## monoclinic AgVO2(NO3) (P21/m, monoclinic)
HSE06+D3 results
volume per atom: 12.8 Å^3/atom

## monoclinic MoAsO4 (P21/c, monoclinic)
r2SCAN+U results
G: 27 GPa
elastic modulus: 71 GPa

## BiVO4 (P-43m)
r2SCAN results
volume per atom: 17.1 Å^3/atom
experiment: BiVO4 (Pbcn): volume 13.51 Å³/atom (diffraction)

## orthorhombic CrTa9Nb2S6 (Pma2, orthorhombic), double counting: fixed, bands: pbesol, kelvin: 600
PBEsol+DMFT at 600 K with a fixed double counting, paramagnetic results
paramagnetic DMFT band gap: 0.0 eV
ratio of the DMFT effective mass to the band mass: 1.14
DMFT electronic specific heat coefficient per formula unit: 33.8 mJ/(mol K²)
largest long-lived local moment along one axis in paramagnetic DMFT: 0.66 μ_B
maximum DMFT instantaneous local moment √⟨m_z²⟩: 2.14 μ_B

## CaRu2Se5 (P21)
r2SCAN results
volume per atom: 20.2 Å^3/atom

## MgC2 (P42/mnm)
diffusion Monte Carlo on cohesion (with LDA's fixed nodes, against r2SCAN) results
DMC correction to the cohesive energy: -0.04 eV per atom

## Ir2O3F (P321)
r2SCAN results
remark: the magnetic order is undecided
net spin moment: 0.05 μB per atom

## hexagonal IrSF (P61, hexagonal)
r2SCAN+rVV10 results
density: 8.48 g/cm^3
decomposition energy ΔE_d (compound minus competing phases): -5 meV/atom
cohesive energy E_c: 4.86 eV per atom

## orthorhombic Ru2Cu3 (Immm, orthorhombic)
r2SCAN results
remark: the magnetic order is undecided
net spin moment: 0.42 μB per atom

## triclinic SrPbSb2O8 (P-1, triclinic)
HSE06 results
theoretical bandgap energy: 1.78 eV

## Cu3SiO3 (P1)
r2SCAN results
ΔE_f: -1.43 eV per atom

## tetragonal CoMoF5 (I-4, tetragonal)
r2SCAN+U results
maximum on-site magnetic moment: 2.55 μ_B
μ_0M_s: 0.00 T
energy of the lowest non-ferromagnetic order relative to the ferromagnetic state: -32 meV per magnetic atom

## cubic Tl2Ni2O7 (Fd-3m, cubic), (331) face, no spin
r2SCAN results
remark: may be polar
E_surf: 1.26 J/m²

## orthorhombic Ni6Ga3GeAs2 (Pmn21, orthorhombic)
r2SCAN results
volume per atom: 13.3 Å^3/atom

## monoclinic NiTi6N7 (C2/m, monoclinic)
PBEsol+DMFT at 600 K with a fixed double counting results
magnetic-ion contribution to the states at the poorer edge of the DMFT gap (0 if there is no gap or a wide band sets it): 0.00 %

## δ-FeSe
HSE06 results
theoretical direct gap E_g^dir: 0.61 eV